Calculated properties

formula & space group & system & method & remark & highest-frequency Γ mode without LO–TO splitting [1/cm] & measured \\
\hline
Mg2GeSnO6 & R3 & - & rigid-ion Morse (force field) & without LO-TO splitting & 805 & - \\
In2NP & P-4m2 & - & RPBE & without LO-TO splitting & 402 & - \\
ordered Ge0.375Si0.625 & Amm2 & - & Tersoff (force field) & without LO-TO splitting & 507 & - \\
Y2GeSiO7 & Cm & - & PBE & without LO-TO splitting & 985 & - \\
ordered Al0.25In0.75Sb & P-43m & - & PBE & doubtful; without LO-TO splitting & 270 & - \\
Mn2LiKO4 & Pmm2 & - & SevenNet-0 (machine-learned potential) & without LO-TO splitting & 563 & - \\
NbTaLi2O6 & Amm2 & under 20 GPa & PBEsol & without LO-TO splitting & 995 & - \\
ordered Sn0.25Ge0.75O2 & Cmmm & -3% axial strain in the [001] direction & PBE & without LO-TO splitting & 778 & - \\
rhombohedral Bi & R-3m & under biaxial strain of +0.75% in the (0001) plane & PET-MAD-S 1.6 (machine-learned potential) & without LO-TO splitting & 107 & unstrained Bi (rhombohedral (A7), R-3m): highest zone-centre phonon = 98 cm⁻¹ (Raman) \\
HgS & P63mc & +1.5% biaxial strain in the (0001) plane & WC & without LO-TO splitting & 287 & unstrained HgS (P3121): highest zone-centre phonon = 342 cm⁻¹ (Raman and infrared spectroscopy) \\
SnPbP2 & R3m & under biaxial strain of +4.5% in the (0001) plane & PET-MAD-S 1.6+D3(BJ) (machine-learned potential) & without LO-TO splitting & 362 & - \\
SbAs & R3m & - & MACE-MPA-0 (machine-learned potential) & doubtful: it relaxed to a cell whose proportions differ from the given one's by over 8%; without LO-TO splitting & 205 & - \\
1T-PdTe2 & - & under biaxial strain of -2% in the (0001) plane & MACE-MPA-0 (machine-learned potential) & without LO-TO splitting & 159 & - \\
B2 RuAl & Pm-3m & -2.4% biaxial strain in the (001) plane & r²SCAN & without LO-TO splitting & 348 & - \\
MgAg3 & P63/mmc & on the lattice of MgCd3 & PBEsol & without LO-TO splitting & 180 & - \\
Ga2InYN4 & P2/m & - & PET-MAD-S 1.6 (machine-learned potential) & without LO-TO splitting & 654 & - \\
Ti4SiC & Imma & - & PET-OMAD-S (machine-learned potential) & without LO-TO splitting & 606 & - \\
Al5Ni & C2/m & - & EAM (force field) & without LO-TO splitting & 401 & - \\
Ni2PdCo3Fe2 & Pmm2 & - & EAM (force field) & without LO-TO splitting & 295 & - \\
TiAl2 & Cmmm & +2.25% uniaxial strain along [001], other dimensions held & PBE & without LO-TO splitting & 335 & - \\
Al2In3P4Sb & P1 & with the lattice vectors of In3Al2As4Sb & PBEsol & without LO-TO splitting & 377 & - \\
YI & P-3m1 & - & vdW-DF-cx & without LO-TO splitting & 205 & - \\
SnPbSc2O6 & R-3 & - & MACE-MPA-0 (machine-learned potential) & without LO-TO splitting & 637 & - \\
ScTaO4 & Cmmm & on the lattice of YTaO4 & MACE-MPA-0 (machine-learned potential) & without LO-TO splitting & 667 & - \\